Computed values

According to PBEsol, Si2CO6 [C2] (+0.5% biaxial strain in the (001) plane) has a lattice constant a of 7.607 Å, a lattice constant b of 4.866 Å, a lattice constant c of 5.078 Å, a density of 2.901 g/cm³, a mean distance to the nearest neighbour of 1.488 Å and a shortest distance from C to its first shell of neighbours of 1.389 Å.
At the HSE06+D3 level, Ar [Fm-3m] (at 4.5 GPa) shows a lattice constant a of 4.750 Å, a density of 2.475 g/cm³ and a mean distance to the nearest neighbour of 3.359 Å. Measurements on Ar (solid, Fm-3m) at ambient pressure find a density of 1.8 g/cm³ (solid, below 84 K).
At the r²SCAN level, Pd3Cu7 [C2/m] (+2.4% uniaxial strain along [001]) shows a lattice constant a of 13.33 Å, a lattice constant b of 3.669 Å, a lattice constant c of 5.323 Å, a density of 10.02 g/cm³, a mean distance to the nearest neighbour of 2.568 Å and a shortest distance from Cu to its first shell of neighbours of 2.555 Å.
According to r2SCAN+D3(BJ), W2Nb2S7Te [P3m1] has a lattice constant a of 3.277 Å, a lattice constant c of 25.07 Å, a density of 6.449 g/cm³ and a mean distance to the nearest neighbour of 2.464 Å.
At the PBEsol level, Fe4Ca4P4CN3 [I4mm] shows a lattice constant a of 5.121 Å, a lattice constant c of 16.24 Å, a density of 4.380 g/cm³ and a mean distance to the nearest neighbour of 1.968 Å.
According to HSE06, GaNa3I4 [I4/mmm] has a lattice constant a of 6.541 Å, a lattice constant c of 13.09 Å, a density of 3.833 g/cm³, a mean distance to the nearest neighbour of 3.250 Å, a shortest distance from Na to its first shell of neighbours of 3.217 Å and a longest distance from Na to its first shell of neighbours of 3.272 Å.
At the r²SCAN level, FeMnCsO6 [P-31m] (remark: not the ground state) shows a lattice constant a of 4.891 Å, a lattice constant c of 13.37 Å, a density of 4.075 g/cm³ and a mean distance to the nearest neighbour of 1.958 Å.
According to PBEsol, Co5NiGe3 [P6_3/mcm] has a lattice constant a of 6.875 Å, a lattice constant c of 4.942 Å, a density of 9.379 g/cm³, a mean distance to the nearest neighbour of 2.349 Å, a shortest distance from Ge to its first shell of neighbours of 2.287 Å and a longest distance from Ge to its first shell of neighbours of 2.682 Å.
According to r²SCAN, WMn3O6 [R-3] (remark: not the ground state) has a lattice constant a of 8.867 Å, a lattice constant c of 10.45 Å, a density of 6.229 g/cm³, a mean distance to the nearest neighbour of 1.973 Å, a shortest distance from O to its first shell of neighbours of 1.935 Å and a longest distance from O to its first shell of neighbours of 2.323 Å. Experimentally, it has a = 8.893, c = 10.478 Å (diffraction).
According to HSE06, Ge3Sn2SeTe4 [Imm2] (+2% biaxial strain in the (001) plane) has a lattice constant a of 4.298 Å, a lattice constant b of 6.227 Å, a lattice constant c of 22.00 Å, a density of 5.892 g/cm³, a mean distance to the nearest neighbour of 2.847 Å and a shortest distance from Te to its first shell of neighbours of 2.801 Å.
According to PBEsol, low-temperature monoclinic BiBaO3 [P2_1/c] has a lattice constant a of 6.161 Å, a lattice constant b of 6.144 Å, a lattice constant c of 10.60 Å, a density of 7.989 g/cm³, a mean distance to the nearest neighbour of 2.260 Å and a β of the conventional cell of 125.2 °. Experiment gives BiBaO3 (orthorhombic) a density of 7.88 g/cm³.
According to r²SCAN, Ni5Rh4Ru [P3m1] (+1.5% biaxial strain in the (0001) plane) has a lattice constant a of 2.674 Å, a lattice constant c of 20.39 Å, a density of 10.60 g/cm³, a mean distance to the nearest neighbour of 2.528 Å, a shortest distance from Ru to its first shell of neighbours of 2.513 Å and a longest distance from Ru to its first shell of neighbours of 2.674 Å.
According to HSE06+D3, S [C2/c] (at 8 GPa) has a lattice constant a of 12.12 Å, a lattice constant b of 9.125 Å, a lattice constant c of 7.274 Å, a density of 2.777 g/cm³, a mean distance to the nearest neighbour of 2.003 Å and a shortest distance from S to its first shell of neighbours of 1.983 Å. Experiment gives S (rhombic α, Fddd) at ambient pressure a density of 2.07 g/cm³ (293 K).
At the PBEsol level, Hg3MnSe4 [P-43m] (+0.5% biaxial strain in the (111) plane) shows a lattice constant a of 6.054 Å, a density of 7.281 g/cm³, a mean distance to the nearest neighbour of 2.560 Å, a shortest distance from Mn to its first shell of neighbours of 2.494 Å, a longest distance from Mn to its first shell of neighbours of 2.498 Å and a strain normal to the (111) plane of -0.489 %.
According to r²SCAN, Ir3Si2 [P-3m1] has a lattice constant a of 3.985 Å, a lattice constant c of 5.155 Å, a density of 14.82 g/cm³, a mean distance to the nearest neighbour of 2.415 Å, a shortest distance from Si to its first shell of neighbours of 2.386 Å and a longest distance from Si to its first shell of neighbours of 2.739 Å. Experiment gives Ir3Si2 (hexagonal, P63/mmc) a density of 15.22 g/cm³.
At the PBEsol level, PuF3 [P6_3/mmc] shows a lattice constant a of 4.070 Å, a lattice constant c of 7.110 Å, a density of 9.800 g/cm³, a mean distance to the nearest neighbour of 2.342 Å, a shortest distance from F to its first shell of neighbours of 2.340 Å and a longest distance from F to its first shell of neighbours of 2.646 Å. In the lab, PuF3 (P63/mmc) shows a = 4.095, c = 7.254 Å (LaF3 type (tysonite)) and a density of 9.488 g/cm³.
According to PBE, Fe2ErC2 [Fddd] has a lattice constant a of 5.930 Å, a lattice constant b of 8.352 Å and a lattice constant c of 8.934 Å.
At the r2SCAN+rVV10 level, GeC [P3m1] (-2% biaxial strain in the (0001) plane) shows a lattice constant a of 2.823 Å, a lattice constant c of 10.64 Å, a density of 5.746 g/cm³, a mean distance to the nearest neighbour of 1.857 Å, a shortest distance from C to its first shell of neighbours of 1.695 Å and a longest distance from C to its first shell of neighbours of 1.977 Å.
According to r²SCAN, GaIn5P2As4 [P4mm] (at 1.5 GPa) has a lattice constant a of 3.927 Å, a lattice constant c of 16.58 Å, a density of 6.531 g/cm³, a mean distance to the nearest neighbour of 2.690 Å, a shortest distance from P to its first shell of neighbours of 2.659 Å and a longest distance from P to its first shell of neighbours of 2.777 Å.
According to HSE06, ZnHg2Cd2Se5 [I-4m2] has a lattice constant a of 4.280 Å, a lattice constant c of 30.54 Å, a density of 6.448 g/cm³, a mean distance to the nearest neighbour of 2.614 Å, a shortest distance from Zn to its first shell of neighbours of 2.509 Å and a longest distance from Zn to its first shell of neighbours of 2.509 Å.
At the r²SCAN level, Ru2CuAl6 [C2/m] (-1.2% uniaxial strain along [100]) shows a lattice constant a of 8.839 Å, a lattice constant b of 3.145 Å, a lattice constant c of 9.481 Å, a density of 5.752 g/cm³, a mean distance to the nearest neighbour of 2.577 Å and a shortest distance from Al to its first shell of neighbours of 2.552 Å.
At the r²SCAN level, alpha-TeVO4 [P2_1/c] shows a lattice constant a of 5.090 Å, a lattice constant b of 4.931 Å, a lattice constant c of 12.66 Å, a density of 5.275 g/cm³, a mean distance to the nearest neighbour of 1.843 Å and a β of the conventional cell of 106.0 °. As measured, it has a = 4.392, b = 13.515 Å (beta, monoclinic, single crystal, 10 K, single-crystal neutron diffraction, on the paper's own axes).
According to HSE06, WLu6O12 [R-3] has a lattice constant a of 9.648 Å, a lattice constant c of 9.172 Å, a density of 9.605 g/cm³ and a mean distance to the nearest neighbour of 2.070 Å. Measurements on it find a = 9.618, c = 9.145 Å (powder).
At the r²SCAN level, Al5Ru3Ti [Imm2] (at 5 GPa) shows a lattice constant a of 4.146 Å, a lattice constant b of 12.09 Å, a lattice constant c of 5.803 Å, a density of 5.550 g/cm³, a mean distance to the nearest neighbour of 2.484 Å and a shortest distance from Ti to its first shell of neighbours of 2.460 Å.
According to r²SCAN, Ga2ZnY3 [I4/mmm] (-1.5% biaxial strain in the (001) plane) has a lattice constant a of 4.959 Å, a lattice constant c of 21.78 Å, a density of 5.847 g/cm³, a mean distance to the nearest neighbour of 3.059 Å, a shortest distance from Y to its first shell of neighbours of 3.047 Å and a longest distance from Y to its first shell of neighbours of 3.096 Å.
According to r²SCAN, Hf3RuRh2 [P4/mmm] (at 16 GPa) has a lattice constant a of 3.197 Å, a lattice constant c of 9.310 Å, a density of 14.70 g/cm³, a mean distance to the nearest neighbour of 2.739 Å, a shortest distance from Ru to its first shell of neighbours of 2.743 Å and a longest distance from Ru to its first shell of neighbours of 2.743 Å.
According to r²SCAN, ZnO [R3m] has a lattice constant a of 3.236 Å, a lattice constant c of 23.58 Å, a density of 5.687 g/cm³ and a mean distance to the nearest neighbour of 1.976 Å. When ZnO (P63mc) is measured, the density is 5.6 g/cm³ (pigment).
At the r2SCAN+D3(BJ) level, Ti2AsPSe8 [C2/m] shows a lattice constant a of 12.06 Å, a lattice constant b of 6.949 Å, a lattice constant c of 8.711 Å, a density of 5.165 g/cm³, a mean distance to the nearest neighbour of 2.516 Å and a β of the conventional cell of 132.8 °.
According to PBEsol, Sn3Pb3S4Se2 [C2/m] has a lattice constant a of 18.17 Å, a lattice constant b of 4.162 Å, a lattice constant c of 8.333 Å, a density of 6.846 g/cm³, a mean distance to the nearest neighbour of 2.902 Å and a β of the conventional cell of 103.4 °.
According to HSE06, InAl3P2SbAs [Cm] has a lattice constant a of 13.53 Å, a lattice constant b of 4.098 Å, a lattice constant c of 7.118 Å, a density of 3.884 g/cm³, a mean distance to the nearest neighbour of 2.434 Å and a β of the conventional cell of 99.98 °.
According to r²SCAN, Ta2Nb2C5 [Cm] (-1.2% biaxial strain in the (001) plane) has a lattice constant a of 9.864 Å, a lattice constant b of 4.329 Å, a lattice constant c of 7.056 Å, a density of 9.394 g/cm³, a mean distance to the nearest neighbour of 2.151 Å and a shortest distance from C to its first shell of neighbours of 2.140 Å.
According to r²SCAN, Sn8Si7C [R3m] (at 4 GPa) has a lattice constant a of 4.089 Å, a lattice constant c of 80.99 Å, a density of 4.921 g/cm³, a mean distance to the nearest neighbour of 2.438 Å, a shortest distance from Si to its first shell of neighbours of 2.305 Å and a longest distance from Si to its first shell of neighbours of 2.581 Å.